Q: What does DFT-PBE give for Mg2Mn4S5Se (P3m1) (remark: doubtful)?
A: The m_e* is 2.70 m_0.

Q: What does DFT-HSE06 give for a sheet of ZrPtSe4?
A: The electron affinity is 4.7 eV.

Q: What does DFT-PBE give for the sodium copper bromide NaCuBr2 (P4/mmm)?
A: The modulus of rigidity (Hill average) is 12.32 GPa, the modulus of elasticity (Hill average) is 32.74 GPa, the elastic constant C11 is 47.60 GPa, the elastic constant C12 is 24.31 GPa, the elastic constant C13 is 23.23 GPa and the elastic constant C33 is 51.15 GPa.

Q: What does DFT-PBE give for intermetallic NiIr (Pm-3m) (at p = 1.5 GPa)?
A: The DOS near E_F (about ±0.2 eV) is 1.210 states/eV per atom and the average band velocity magnitude at E_F is 3.937 10⁵ m/s.

Q: What does SCAN give for intermetallic TiCu (P-6m2) (at p = 7.5 GPa)?
A: The DOS near E_F (about ±0.2 eV) is 0.931 states/eV per atom and the average band velocity magnitude at E_F is 3.308 10⁵ m/s.

Q: What does PET-OMat-S (machine-learned potential) give for intermetallic LiSc (P4/mmm)?
A: The V/N is 22 Å^3/atom.

Q: What does DFT-PBEsol give for gallium phosphide?
A: The incompressibility is 85 GPa.
In the lab, it shows a bulk modulus of 88.7 GPa.

Task: estimate the SevenNet-l3i5 (machine-learned potential) result for Zr2N2O (C2/m).
Answer: formation energy from the elements -2.0 eV atom⁻¹

Q: What does DFT-PBE give for the cadmium manganese selenide CdMnSe2 (P-3m1) (remark: not the ground state)?
A: The V/N is 22 Å^3/atom.

Q: What does rev-vdW-DF2 give for the rhenium silver chloride ReAg2Cl6 (R-3)?
A: The total magnetic moment per atom is 0.3 μB per atom.

Task: estimate the GFN1-xTB (tight binding) result for In2PAs (R3m).
Answer: V/N 27 Å^3/atom

Q: What does PET-MAD-S 1.6 (machine-learned potential) give for the titanium tungsten chromium carbide TiWCr2C2 (P4mm) (-0.75% axial strain in the [110] direction)?
A: The V/N is 11 Å^3/atom.

Q: What does DFT-PBEsol give for MoLa2N2O2 (P-6m2) (at p = 10 GPa)?
A: The lattice parameter a is 3.418 Å, the lattice parameter c is 9.701 Å, the theoretical density is 7.336 g/cm^3, the average nearest-neighbor distance ⟨d_NN⟩ is 2.171 Å, the shortest La nearest-neighbour distance is 2.324 Å and the maximum first-shell La–neighbour separation r_max is 2.535 Å.

Q: What does DFT-r2SCAN give for cubic perovskite CaHfO3 (Pm-3m)?
A: The V/N is 13 Å^3/atom.

Q: What does DFT-PBE give for InTaO4 (Cmmm) (-1% biaxial strain in the (100) plane)?
A: The lowest q = 0 optical phonon frequency ν_opt (minus sign if imaginary) is 59.49 1/cm, the ε_∞ (isotropic average) is 4.993 and the n_∞ (orientational average) is 2.235.

Task: estimate the DFT-PBEsol result for CoPtO2 delafossite (-0.75% isotropic strain within the (11-20) plane).
Answer: E_strain 2.279 meV/atom, average of the two in-plane principal stresses (tension taken as positive) -4.322 GPa and average band velocity magnitude at E_F 6.264 10⁵ m/s

Q: What does DFT-HSE06 give for AgLa3SiS7 (P63) (-0.5% isotropic strain within the (0001) plane)?
A: The calculated smallest direct gap is 3.113 eV.

Task: estimate the rev-vdW-DF2 result for metatelluric acid (P212121).
Answer: m_e* 0.58 m_0

Task: estimate the DFT (LDA) result for cubic HfSnO3 (at p = 3 GPa).
Answer: m_e* 0.24 m_0

Task: estimate the MACE-MPA-0 (machine-learned potential) result for Ni3Ag (Cmmm).
Answer: formation energy from the elements 0.3 eV atom⁻¹

Q: What does DFT-PBEsol give for PbSi5Ge6 (Pmm2)?
A: The V/N is 23 Å^3/atom.

Q: What does DFT-r2SCAN give for LaCu2Si2 (I4/mmm) (+4.5% uniaxial strain along [110], other dimensions held) (remark: doubtful)?
A: The E_strain is 17.56 meV/atom.

Q: What does HSE06@PBE give for CdSSe4 (Pmn21) (-1.6% axial strain in the [100] direction)?
A: The calculated smallest direct gap is 1.297 eV.

Q: What does DFT-PBE give for the scandium aluminum nitride Sc5Al2N7 (R-3m) (+1.5% axial strain in the [11-20] direction)?
A: The E_strain is 2.464 meV/atom and the uniaxial tensile stress (negative in compression) is 5.110 GPa.

Task: estimate the PBE+D3(BJ) result for chalcostibite copper antimony disulfide (Pnma) (remark: doubtful).
Answer: m_e* 0.64 m_0

Q: What does DFT-PBE give for Bi5Sb3 (R3m)?
A: The modulus of rigidity (Hill average) is 16.17 GPa, the modulus of elasticity (Hill average) is 41.38 GPa, the elastic constant C11 is 73.64 GPa, the elastic constant C12 is 24.86 GPa, the elastic constant C13 is 19.62 GPa and the elastic constant C33 is 32.14 GPa.

Q: What does vdW-DF-cx give for NiZn (R-3m) (on the lattice of CuZn)?
A: The DOS near E_F (about ±0.2 eV) is 0.830 states/eV per atom and the maximum atom-resolved spin moment is 0.000 Bohr magnetons.

Task: estimate the DFT-PBEsol result for the cadmium zinc sulfide CdZnS2 (P3m1) (+3% isotropic strain within the (0001) plane).
Answer: calculated bandgap energy 1.3 eV

Q: What does DFT-PBEsol give for AlB2-type titanium diboride?
A: The DOS near E_F (about ±0.2 eV) is 0.124 states/eV per atom, the modulus of rigidity (Hill average) is 270.6 GPa, the modulus of elasticity (Hill average) is 605.2 GPa, the elastic constant C11 is 676.3 GPa, the elastic constant C12 is 68.84 GPa and the elastic constant C13 is 107.3 GPa.
As measured, TiB2 (P6/mmm) has a shear modulus of 241 GPa (ceramic, ultrasonic velocity), a Young's modulus of 560 GPa (298 K), a C11 of 671 GPa (hexagonal), a C12 of 56.5 GPa (single crystal, 300 K, rectangular parallelepiped resonance) and a C13 of 93 GPa (single crystal, dynamic resonance).

Q: What does MACE-MPA-0 (machine-learned potential) give for GeSi4C (P3m1)?
A: The elastic constant C44 is 35.30 GPa, the Voigt-Reuss-Hill Poisson ratio ν_VRH is 0.324 and the theoretical Vickers hardness (H_v, empirical model) is 5.124 GPa.

Task: estimate the HSE06@PBE result for a sheet of indium monoselenide.
Answer: ionisation energy 6.4 eV

Task: estimate the HSE06@PBE result for MoW3S4Se4 (Pm).
Answer: calculated smallest direct gap 1.664 eV